compound; symmetry; method; remark; result; lab value
Pb₄SSe₂Te; P2/m, No. 10; SevenNet-0 (machine-learned potential); without LO-TO splitting; highest Γ-point phonon frequency 151 1/cm; -
NaInSnF₆; P312, No. 149; r2SCAN+SOC; -; volume per atom 18 A^3/atom; -
Ta₂MoVC₄; Pmm2, No. 25; DFT (PBEsol); -; ρ(300 K) 73 uOhm cm; -
CrB-type NbB; -; r2SCAN meta-GGA; -; maximum distance from Nb to its first-shell neighbors 2.592 Å; -
Hf₂Pb₂CGe₃; Pmm2, No. 25; HSE06 hybrid DFT; -; frequency of the lowest Γ-point optical mode (negative values denote imaginary frequencies) -88.54 1/cm; -
Li₄Mg₃ZnAs₄; P4̄3m, No. 215; DFT (PBEsol); -; "hole effective mass (harmonic mean over directions) 0.229 mₑ; polycrystalline shear modulus in the Voigt-Reuss-Hill approximation 38.41 GPa; polycrystalline Young's modulus (Hill) 92.25 GPa; highest Γ-point phonon frequency of the simulation cell 402.6 1/cm; formation energy referenced to the F4̄3m phases of LiMgAs and LiZnAs 12.11 meV/atom; Hill-averaged Poisson ratio 0.201"; -
beta-MoB; -; rev-vdW-DF2; -; volume per atom 10 A^3/atom; MoB (I41/amd): volume 10.23 Å³/atom (diffraction)
RhPd₃; I4/mmm, No. 139; r2SCAN+rVV10; -; "D(E) averaged from about 0.2 eV below to about 0.2 eV above EF 1.934 states/eV per atom; avg. Fermi velocity vF 2.535 10⁵ m/s; highest spin moment of any atom 0.000 Bohr magnetons"; -